Computed values

Crystal & Space group & System & Functional & V/N [Å³/atom] & experiment \\
\hline
rhombohedral PtPdH$_{6}$ & R-3, no. 148 & - & LDA & 7.8 & - \\
Cs2KRbAg2Sb2 & Pm & - & r2SCAN & 39.6 & - \\
KGaS2 & C2/c & - & r2SCAN & 27.1 & - \\
Ag2InGaBr4I4 & P1 & - & r2SCAN & 38.7 & - \\
rhombohedral TaBiBa$_{2}$O$_{6}$ & R-3, no. 148 & - & r2SCAN & 15.8 & - \\
CsAgSnCl6 & P312 & - & HSE06 & 35.4 & - \\
tetragonal GeSi$_{3}$C$_{4}$ & P-4m2, no. 115 & - & r2SCAN & 10.7 & - \\
Cr3Al & Pm-3n & - & PBEsol & 11.7 & - \\
tetragonal KBSiS$_{4}$ & I-4, no. 82 & - & PBEsol & 22.0 & - \\
Sr2ThLi2Te5 & C2/m & - & r2SCAN & 32.8 & - \\
orthorhombic CdBe$_{3}$Se$_{2}$Te$_{2}$ & Fmm2, no. 42 & - & SG4 & 21.8 & - \\
RbKAu2Se2 & P-3m1 & - & r2SCAN & 28.3 & - \\
Cu2O3 & Fdd2 & - & PBEsol & 9.7 & - \\
orthorhombic Zn$_{3}$Mg$_{2}$S$_{5}$ & Imm2, no. 44 & - & r2SCAN & 20.8 & - \\
Nb3Pb & Cmcm & - & HISS & 19.1 & Nb3Pb (Pm-3n): volume = 18.96 Å³/atom (diffraction) \\
LiNbO3-type MgSiO$_{3}$ & - & - & PET-OMAD-S (machine-learned potential) & 8.4 & MgSiO3 (Pbca): volume = 10.39 Å³/atom (diffraction) \\
rhombohedral Ra$_{4}$AsP$_{3}$H$_{4}$ & R3m, no. 160 & - & PBEsol & 26.2 & - \\
monoclinic HfTlS$_{2}$Cl & P2$_{1}$/m, no. 11 & - & PBEsol & 25.5 & - \\
FeCuN & P4/nmm & at 12 GPa & r2SCAN & 9.7 & - \\
tetragonal AgMgBa & I4/mmm, no. 139 & - & WC & 30.1 & - \\
CsRbH2Cl4 & I422 & - & PBEsol & 27.6 & - \\
tetragonal Ag$_{2}$MgGeSe$_{4}$ & I-42m, no. 121 & - & HSE06 & 26.1 & - \\
monoclinic AlBN$_{2}$ & Pm, no. 6 & +2% [100] uniaxial strain & rev-vdW-DF2 & 9.7 & - \\
tetragonal Ga$_{4}$NAs$_{2}$Sb & I-42m, no. 121 & under an applied pressure of 1 GPa & LDA & 19.8 & - \\
cubic Au$_{3}$V & Pm-3m, no. 221 & - & MS1 & 16.8 & - \\
Li2MgBrCl3 & Amm2 & - & PBEsol & 20.0 & - \\
trigonal Cu$_{2}$BaGeS$_{4}$ & P3$_{1}$21, no. 152 & +0.8% isotropic strain within the (0001) plane & MACE-MPA-0 (machine-learned potential) & 22.5 & unstrained Cu2BaGeS4 (P31): volume = 21.65 Å³/atom (diffraction) \\
monoclinic Sn$_{2}$S$_{3}$ & C2/m, no. 12 & - & r²SCAN+rVV10+SOC & 23.1 & Sn2S3 (Pnma): volume = 23.34 Å³/atom (diffraction) \\
Zn3PtSn8 & Pm-3m & - & SevenNet-l3i5 (machine-learned potential) & 25.4 & - \\
ordered Ba₀.₅Sr₀.₅Ru₂P₂ & Cmmm, No. 65 & - & MACE-MPA-0 (machine-learned potential) & 19.4 & - \\
tetragonal PbTaP & P4/nmm, no. 129 & - & PBEsol & 19.8 & - \\
hexagonal RhScSi & P-62m, no. 189 & - & SevenNet-l3i5 (machine-learned potential) & 15.9 & - \\